crystal	symmetry	system	observed	theory	remark	result
In3N2Sb	#119	-	-	PBEsol	-	bulk modulus 83 GPa
Pb3Mn2Si4O14	#150	-	-	PBE+U	-	largest spin moment on one atom 3.840 μB
Co2PtPd	#123	-	-	EAM (force field)	-	shear modulus (Hill average) 66.23 GPa; Young's modulus (Hill average) 179.8 GPa; elastic constant C11 318.3 GPa; elastic constant C12 136.6 GPa; elastic constant C13 186.4 GPa; elastic constant C33 242.4 GPa
Rb2TiCl4Br2	Imm2	-	-	PET-OMAD-S (machine-learned potential)	-	bulk modulus 13 GPa
O'3-sodium nickel oxide	-	ε_biax = -1.2% in the (001) plane	unstrained NaNiO2 (C2/m): volume = 9.98 Å³/atom (diffraction)	PBEsol	-	volume 10 Å³ per atom
Hf2P2S	#164	-	-	PBE	without LO-TO splitting	highest zone-center phonon 335 cm⁻¹
InGa2Al2P5	#8	-	-	r²SCAN	-	formation energy -0.6 eV per atom
MgZnO2	R-3m	+0.75% biaxial strain in the (0001) plane	-	PBE	without LO-TO splitting	highest zone-center phonon 514 cm⁻¹
PbVS3	#194	-	-	LDA	-	density of states within about 0.2 eV of the Fermi level 0.697 states/eV per atom; spin polarisation near the Fermi level 62.38 %; largest spin moment on one atom 0.399 μB
CaPbHfTiO6	Pm	at 12 GPa	-	r²SCAN	doubtful: the cells may differ in a second way, such as a distortion that only some of them made, so their differences needn't come from the stated change	hole mass (harmonic mean over directions) 0.842 m_e
GeSi7	#6	+2.4% axial strain in the [001] direction	-	r²SCAN	-	energy relative to the unstrained cell 6.385 meV/atom; uniaxial stress, positive in tension 4.197 GPa
Hg2SSe	#156	ε_biax = -1.2% in the (0001) plane	-	Stillinger-Weber (force field)	-	energy relative to the unstrained cell 2.316 meV/atom; mean in-plane stress, positive in tension -1.193 GPa
WReS2Se2	#187	-	-	r²SCAN	-	density of states within about 0.2 eV of the Fermi level 0.431 states/eV per atom
wurtzite beryllium telluride	-	-0.75% axial strain in the [11-20] direction	unstrained BeTe (zinc blende, F-43m): smallest direct gap = 4.1 eV (300 K, optical reflection)	HSE06@PBE	-	calculated smallest direct gap 3.556 eV
SnSi4C5	#160	-	-	PET-MAD-S 1.6 (machine-learned potential)	-	bulk modulus 193 GPa
InAl2As3	#8	-	-	MACE-MPA-0 (machine-learned potential)	without LO-TO splitting	highest zone-center phonon 344 cm⁻¹
Mo2Se3Te	-	free-standing 2D crystal	-	PBE	-	hole mass (harmonic mean over directions) 0.676 m_e
wurtzite InSb	P63mc	-1.5% uniaxial strain along [1-100]	unstrained InSb (sphalerite, F-43m): band gap = 0.18 eV (at Γ)	PBEsol	-	calculated band gap 0.0 eV
K2ClI	#38	-	-	rev-vdW-DF2	-	formation energy -1.8 eV per atom
InAlO3	#155	ε_biax = +1% in the (0001) plane	-	PBEsol	-	calculated smallest direct gap 2.651 eV
monoclinic CuMnO2	-	+1.5% [010] uniaxial strain, lateral dimensions fixed	-	PBEsol	-	calculated band gap 0.0 eV
Co3NiGe4	R3	-	-	r²SCAN	doubtful: the k-mesh, or the interpolation on it, may be too coarse	density of states within about 0.2 eV of the Fermi level 0.416 states/eV per atom
hcp hafnium	#194	-	volume = 22.35 Å³/atom (diffraction)	PBE	-	volume 22 Å³ per atom
Hf2N2S	#194	-	-	RPBE	-	bulk modulus 165 GPa